First-principles data

## monoclinic Cd3SbBr2Cl (space group Pm, #6)
PBEsol results
formation energy: -0.62 eV/atom

## trigonal FeSc5Se6 (space group P-31m, #162)
PBEsol results
remark: not the ground state
crystal density: 5.422 g/cc
mean nearest-neighbour (NN) spacing: 2.657 angstrom
unit-cell parameter a: 6.393 angstrom
lattice constant c: 6.527 angstrom
mean Se-site bond distance (CN = 6): 2.684 angstrom

## KRb3BrCl3F4 (space group Amm2)
HSE06 results
theoretical band gap Eg: 4.27 eV

## MnIr (space group Pmma)
vdW-DF3-opt1 results
remark: not the ground state; doubtful
DOS near EF (about ±0.2 eV): 0.864 states/eV per atom
⟨vF⟩: 3.895 10⁵ m/s

## Cd3ZnS3Te (space group Pm)
HISS results
theoretical band gap Eg: 2.12 eV

## rhombohedral Be3Mg2S2Se3 (space group R3m, #160)
PBEsol results
remark: without LO-TO splitting
highest optical phonon frequency at Γ: 605 cm-1

## cubic AlPdTiLi (space group F-43m, #216)
mTASK results
effective mass of electrons: 3.00 m₀

## Ca2Pd2CoNiP4 (space group C222)
rVV10 results
remark: doubtful: it includes the strain energy of another functional's geometry
formation energy: -0.72 eV/atom

## orthorhombic Cu2GeSe3 (space group Imm2), +1% biaxial strain in the (010) plane
PET-OMat-S (machine-learned potential) results
remark: without LO-TO splitting
highest optical phonon frequency at Γ: 250 cm-1

## tetragonal Ga2Hf2La (space group I4/mmm, #139)
r²SCAN results
ρ × λ parallel to the c axis: 9.694 10⁻¹⁶ Ω m²

## orthorhombic SnMn4Y2Si3 (space group Amm2, #38)
PBEsol results
magnetic moment: 0.71 μ_B/atom

## orthorhombic AgLiSe (space group Cmme, #67)
r²SCAN results
theoretical minimum direct band gap: 2.671 eV

## tetragonal CdK2Cl2Br2 (space group I4/mmm, #139), lattice parameters set to Rb2CdCl2Br2 values
r²SCAN results
theoretical minimum direct band gap: 3.482 eV

## triclinic LiNa5Cl3Br3 (space group P1, #1)
BEEF-vdW results
effective mass of electrons: 0.46 m₀

## orthorhombic Ge2Si5C (space group Pmm2, #25)
HSE06 results
lowest zone-center optical phonon frequency (negative if imaginary): 101.8 cm-1

## Ag2HgSnS3Se (space group Cm), -1% uniaxial strain along [010]
r2SCAN+SOC results
strain energy per atom: 0.337 meV/atom
uniaxial stress σ (positive in tension): -0.427 GPa

## Cd2Si2Bi3Sb (space group C2)
PBEsol results
crystal density: 6.662 g/cc
mean nearest-neighbour (NN) spacing: 2.679 angstrom
unit-cell parameter a: 13.83 angstrom
cell parameter along the b axis: 6.493 angstrom
lattice constant c: 6.437 angstrom
conventional-cell β: 117.3 deg

## tetragonal TaHfSi2 (space group P4/mmm, #123), lattice parameters set to HfTaAl2 values
PBEsol results
DOS near EF (about ±0.2 eV): 0.625 states/eV per atom
Drude plasma energy ħω_p averaged over directions: 6.534 eV
ab-plane unscreened plasma frequency: 6.349 eV
intraband plasma frequency ωp (E ∥ c): 6.888 eV
(ρλ)_avg over directions: 8.623 10⁻¹⁶ Ω m²
in-plane ρ0 × λ (⊥ c): 9.213 10⁻¹⁶ Ω m²

## rhombohedral Ge3Si (space group R3m, #160), (0001) biaxial strain, ε = +1%
AM05 results
V/N: 22.7 Å³ per atom

## tetragonal In2Ni3Ti (space group P4/mmm, #123)
PBEsol results
C33: 205.9 GPa
C44: 67.84 GPa
Drude plasma energy ħω_p averaged over directions: 4.113 eV
ab-plane unscreened plasma frequency: 4.815 eV
intraband plasma frequency ωp (E ∥ c): 2.093 eV
(ρλ)_avg over directions: 15.27 10⁻¹⁶ Ω m²

## monoclinic In5P4Sb (space group Cm, #8)
PBEsol+D3(BJ) results
remark: doubtful: it includes the strain energy of another functional's geometry
formation energy: -0.09 eV/atom

## PbO2 (space group I4/m), -3% uniaxial strain along [110]
CHGNet 0.3.0 (machine-learned potential) results
V/N: 18.0 Å³ per atom
experimental value: unstrained PbO2 (P42/mnm): volume = 13.88 Å³/atom (diffraction)

## tetragonal GaZn2LiO4 (space group I-42m, #121), lattice parameters set to LiZn2AlO4 values
evGW0@PBEsol results
theoretical minimum direct band gap: 4.130 eV

## triclinic Co4MgTe2Se3 (space group P1, #1)
PBEsol results
formation energy: -0.20 eV/atom